r2SCAN gives a C_i (q = 0) center in HfZrCS (P-3m1, trigonal) (32-atom supercell, referenced to the pure elements) a defect formation enthalpy ΔHf of 2.86 eV.
rev-vdW-DF2 predicts that a (100)-oriented film of BaAu4As2 (thickness ≈ 12 Å, indices referred to the ordered cell) has a calculated Eg of 0.00 eV.
WC predicts that ordered Cs0.5K0.5TlSe2 (I422, tetragonal) has a ΔHf of -0.65 eV per atom.
HISS gives the CdAlSbS(11-20) surface (R3m, rhombohedral) (4.3 Å slab) an electron affinity χ of 3.02 eV.
evGW0@r2SCAN gives Zn4SSe3 (P-4m2) a calculated largest spacing between adjacent energy levels near the Fermi level of 2.682 eV and a calculated occupied-unoccupied gap of 2.682 eV.
PBEsol gives a Sn_In center (site 1 of 3) in In3Ga3P2Sb4 (Cm, monoclinic) (1 in every 9 substituted) a density of states N(E) averaged over approximately EF ± 0.4 eV of 0.141 states/eV per atom.
optB88-vdW predicts that a Ga_Sn center in zinc hexafluorostannate (R-3, rhombohedral) (1 in every 4 substituted) has a net spin magnetization integrated over the cell of 1 Bohr magnetons and a largest local magnetic moment (spin contribution) of 0.097 Bohr magnetons.
HSE06+D3(BJ) predicts that a sheet of Pt2Se3Te (P21/m) (1 layer) has a calculated minimum direct energy gap of 1.295 eV.
DD-r2SCANH predicts that an As_Zn center (site 1 of 2) in Zn3Ta2O8 (C2/c, monoclinic) (1 in every 6 substituted) (remark: doubtful) has a calculated largest spacing between adjacent energy levels near the Fermi level of 2.464 eV. In experiments on undoped Zn3Ta2O8 (C2/c), the band gap is 4.5 eV (powder, UV-Vis diffuse reflectance).
optB88-vdW gives a Na_Zr center in BZO (I4/mcm, tetragonal) (1 in every 8 substituted) (remark: doubtful: the moment doesn't fit the electron count, so bands are partly filled on this k-mesh) a calculated largest spacing between adjacent energy levels near the Fermi level of 3.248 eV and a calculated occupied-unoccupied gap of 0.000 eV. In experiments on BaZrO3 (Pm-3m), the optical gap is 4.76 eV (assuming an indirect gap, at an unstated temperature, from a Tauc plot of transmission, on a single crystal).
r2SCAN predicts that the (010) surface of La2WMoC3 (Cm) (8.5 Å film) has a specific surface energy of 1.64 J m-2.
r2SCAN gives Hf5Ru3 (P4/mmm, tetragonal) an a-axis lattice constant of 3.242 Å and a cell length c of 13.69 Å.
MACE-MPA-0 (machine-learned potential) gives Cd substituting for Ag (next to 9 Ag and 5 Sc) in Sc2Ag3 (I4/mmm) (1 in 15) a substitution energy of 0.20 eV.
PBEsol+DMFT predicts that a neutral Ir vacancy in Fe7Ir (I4/mmm) (32-atom cell) has a largest paramagnetic-state d-shell local moment at long times of 2.275 Bohr magnetons and a largest instantaneous d-shell magnetic moment of 2.633 Bohr magnetons.
HSE06 gives the MgRuCoGe(110) surface (F-43m, cubic) (6.3 Å slab) a spin polarization around the Fermi energy of -0.75 % and a largest local magnetic moment (spin contribution) of 1.814 Bohr magnetons.
r2SCAN+rVV10 predicts that the (110) surface of RuNi4Ga5 (P4/mmm) (8.3 Å film) has a specific surface energy of 1.58 J m-2.
r2SCAN predicts that the Y5PdIn4(101) surface (P4/mmm, tetragonal) (10.3 Å slab) has a density of states N(E) averaged over approximately EF ± 0.2 eV of 0.800 states/eV per atom.
optB88-vdW gives a Cl_S center (site 1 of 6) in TaMoS3Te (Pm, monoclinic) (1 in every 12 substituted) a substitution energy of 0.62 eV.
LDA predicts that a Sb_Te center in ordered Cs0.5Rb0.5Te0.5Se0.5 (P3m1, trigonal) (1 in every 9 substituted) has a net spin magnetization integrated over the cell of 1.017 Bohr magnetons and a largest local magnetic moment (spin contribution) of 0.245 Bohr magnetons.
r2SCAN gives a Va_Hf (q = 0) center (next to 2 Hf, 5 Sc and 5 Zr) in Sc3Hf4Zr4 (P-1, triclinic) (44-atom supercell, referenced to the pure elements) a defect formation enthalpy ΔHf of 2.04 eV.
PBEsol predicts that the Fe4Co(10-10) surface (P-3m1, trigonal) (8.4 Å slab) (remark: doubtful) has a workfunction of 4.85 eV.
HSEsol gives a Cu_Ru center in W2RuNi (P4/mmm, tetragonal) (1 in every 8 substituted) a density of states N(E) averaged over approximately EF ± 0.4 eV of 0.433 states/eV per atom.
HSE12s+SOC predicts that the LaCoC(010) surface (P2_1/c, monoclinic) (9.3 Å slab) has a calculated Eg of 0.00 eV.
HSE06 gives V3B2 (Cmcm, orthorhombic) a calculated Eg of 0.00 eV. As measured, V3B2 (P4/mbm) has a band gap of 0 eV (metallic, no gap).